Compound, Symmetry, System, Method, Remark, Volume [Å³ per atom], experimental value
C14H12CoN2O10, P-1, -, rVV10, -, 9.3, "volume = 9.77 Å³/atom (293 K, diffraction)"
Na2SiSe3, Cmc2_1, +0.5% equibiaxial strain in (001), DFT (PBEsol), -, 27.7, -
LuAgTeSe, P2/m, -, r2SCAN meta-GGA, -, 26.0, -
CaCoS2O8, C2/m, -0.5% strain applied along the [100] axis, DFT (PBEsol), -, 12.2, -
Fe7InN2, Fm-3m, -0.75% equibiaxial strain in (001), DFT (PBEsol), -, 10.5, -
NaHg2GaO4, I-42m, -, optB88-vdW, doubtful: it relaxed to a cell whose proportions differ from the given one's by over 8%, 15.4, -
Hf3Ge2, P4/mbm, -, r2SCAN meta-GGA, -, 18.7, -
cesium sodium scandium chloride double perovskite, Fm-3m, -2% equibiaxial strain in (001), mBEEF, -, 29.2, -
CdHgZn6Te8, Cm, -3% strain applied along the [010] axis, r2SCAN meta-GGA, -, 29.8, -
V3Al, P6_3/mmc, -, r²SCAN+rVV10, -, 13.8, -
C16H8Br2P2O2, P21/c, -, rVV10, "doubtful: the cells may differ in a second way, such as a distortion that only some of them made, so their differences needn't come from the stated change", 11.8, -
MgZr2ScRu2, I4/mmm, -, PET-OMAD-S (machine-learned potential), -, 18.5, -
elemental nitrogen, C2/c, pressurized to 6 GPa, rev-vdW-DF2, -, 13.3, -
Fe3Sn, Pm-3n, -, DFT (PBEsol), -, 13.4, Fe3Sn (P63/mmc): volume = 13.98 Å³/atom (diffraction)
SnGe4Si7, Cm, -3% equibiaxial strain in (010), GFN1-xTB (tight binding), -, 22.7, -
RbTlAg2Te2, Pnnm, "P2/m ordered phase, 75% dissimilar pairs", r2SCAN meta-GGA, -, 32.5, -
Zn4S2SeTe, Ama2, -, DFT (PBEsol), doubtful: it relaxed to a cell whose proportions differ from the given one's by over 8%, 22.1, -
FeCo3Ge, Cmcm, pressurized to 2 GPa, DFT (PBEsol), -, 11.0, -
InGa7Se5S3, P3m1, -, r²SCAN+D3(BJ), -, 23.9, -
ZrTaSTe3, P3m1, +1.5% equibiaxial strain in (0001), rVV10, -, 27.9, -
B19 TiAu martensite, -, +0.75% strain applied along the [010] axis, r2SCAN meta-GGA, -, 17.0, unstrained TiAu (Pm-3m): volume = 17.23 Å³/atom (diffraction)
beta-trilithium tantalate, -, -, HSE06 hybrid DFT, -, 9.3, volume = 9.39 Å³/atom (diffraction)
21H-carborundum, -, -, Vashishta (force field), -, 10.3, "SiC (24-layer polytype, R3m): volume = 10.37 Å³/atom (diffraction)"
Na3Li3Zn2NiO6, P31m, -, r2SCAN meta-GGA, -, 10.7, -
kesterite-type copper zinc tin selenide, -, -2% strain applied along the [100] axis, DFT (PBEsol), -, 22.6, unstrained Cu2ZnSnSe4 (I-42m): volume = 22.93 Å³/atom (diffraction)
In8Al2P8BiSb, Pm, -2% equibiaxial strain in (010), vdW-DF2, -, 28.8, -
Sr2Y2O5, P4/mmm, -, DFT (PBEsol), -, 16.6, -
C2H10N2O5, P2_12_12, pressurized to 2 GPa, PET-MAD-S 1.6+D3(BJ) (machine-learned potential), -, 7.3, C2H10N2O5 (P21212) at ambient pressure: volume = 8.30 Å³/atom (diffraction)
Nb3SeS, Cmcm, -, BEEF-vdW, -, 19.8, -
HfTiVSe6, P3m1, -, r²SCAN+D3(BJ), -, 22.4, -
Nb4SiC5, R3m, -, rev-vdW-DF2, -, 12.5, -
Y3TiAl2O9, P-3m1, -, MACE-MPA-0 (machine-learned potential), -, 10.8, -